DFT results

Q: What does DFT (LDA) give for a sheet of SbScSeTe₂ (No. 160) (1L nanosheet) (remark: doubtful)?
A: The ionisation energy is 4.5 eV.

Q: What does DFT (PBE) give for the (112̄0) surface plane of ordered Ga₀.₆Al₀.₄P (No. 160) (film thickness 3.9 Å)?
A: The ionisation energy is 5.8 eV.

Q: What does DFT (PBEsol) give for the (100) surface of R-Nb2O5 (C2/m) (6.5 Å film)?
A: The ionisation energy is 5.9 eV.
Experimentally, Nb2O5 (phase not stated) has an ionisation energy of 7.79 eV.

Q: What does HSEsol give for a sheet of BiSbBr₆?
A: The ionisation energy is 7.5 eV.

Task: estimate the HSE06@PBE result for a sheet of GaSe (P-6m2) (4 layers).
Answer: ionisation energy 5.5 eV
In experiments on GaSe (P-6m2), the ionisation energy is 5.4 eV (ultraviolet photoemission in ultrahigh vacuum).

Task: estimate the r2SCAN+rVV10 result for the (100) surface plane of ordered Si₀.₅Ge₀.₅ (No. 45) (slab thickness 13.5 Å, H-passivated).
Answer: ionisation energy 4.3 eV

Task: estimate the DFT (LDA) result for the (010) surface of SiO2 (Pna21) (7.1 Å film).
Answer: ionisation energy 8.4 eV
When SiO2 (amorphous) is measured, the ionisation energy is 9.4 eV.

Q: What does rSCAN give for the (010) surface plane of Pb₃HgSeTe₃ (No. 38) (film thickness 12.1 Å)?
A: The ionisation energy is 4.9 eV.

Task: estimate the DFT (PBEsol) result for the (100) surface plane of B-type yttrium sesquioxide (film thickness 4.5 Å).
Answer: ionisation energy 5.1 eV

Q: What does HSE06@PBE give for the (010) surface plane of Cd₂SnO₄ (dicadmium stannate) (No. 55) (film thickness 14.9 Å)?
A: The ionisation energy is 7.1 eV.

Task: estimate the PBEsol+D3(BJ) result for the (111) surface plane of vacancy-ordered double perovskite cesium chlorostannate (film thickness 18.6 Å).
Answer: ionisation energy 6.8 eV

Q: What does PBEsol+D3(BJ) give for the (0001) surface plane of corundum-type diindium trioxide (film thickness 9.7 Å)?
A: The ionisation energy is 6.5 eV.
In experiments on In2O3 (Ia-3), the ionisation energy is 8.15 eV.

Q: What does DFT (PBEsol) give for the (112̄0) surface plane of ordered Cd₀.₄Zn₀.₆S₀.₈Se₀.₂ (No. 160) (film thickness 4.0 Å)?
A: The ionisation energy is 6.0 eV.

Task: estimate the hybrid DFT (HSE06) result for a sheet of β-GaS (P63/mmc) (4 layers).
Answer: ionisation energy 6.3 eV
Experimentally, GaS (P63/mmc) has an ionisation energy of 6.5 eV (ultraviolet photoemission in ultrahigh vacuum).

Q: What does HSE06@PBE give for the (0001) surface of hexagonal La2O3 (P-3m1) (6.0 Å film)?
A: The ionisation energy is 6.7 eV.

Q: What does SCAN give for a sheet of Ge5SiP6?
A: The ionisation energy is 5.9 eV.

Q: What does PBEsol+D3(BJ) give for a sheet of ordered In₀.₅Ga₀.₅Se (No. 160) (number of layers: 2) (remark: doubtful)?
A: The ionisation energy is 5.3 eV.

Q: What does vdW-DF2 give for the (010) surface plane of Pb₂O₃ (dilead trioxide) (No. 63) (film thickness 5.5 Å)?
A: The ionisation energy is 5.6 eV.

Q: What does DFT (r2SCAN) give for the (112̄0) surface plane of CaGaGeH (No. 156) (film thickness 10.4 Å)?
A: The ionisation energy is 4.3 eV.

Q: What does HSE06@PBE give for the (112̄0) surface plane of rhombohedral germanium(II) selenide (film thickness 15.7 Å)?
A: The ionisation energy is 5.0 eV.
When GeSe (orthorhombic (GeS-type, Pnma)) is measured, the ionisation energy is 5.47 eV (photoemission).

Task: estimate the DFT (r2SCAN) result for the (100) surface plane of Si₅CGe₄ (No. 44) (film thickness 3.7 Å).
Answer: ionisation energy 5.3 eV

Q: What does DFT (LDA) give for a sheet of WSSe (No. 160) (number of layers: 4) (remark: doubtful)?
A: The ionisation energy is 3.6 eV.

Q: What does DFT (PBE) give for the (010) surface plane of ordered Sc₀.₆In₀.₂Al₀.₂N (No. 44) (film thickness 9.0 Å)?
A: The ionisation energy is 4.0 eV.

Task: estimate the revPBE result for the (11-20) surface of α-LiAlO2 (R-3m) (8.5 Å film).
Answer: ionisation energy 5.7 eV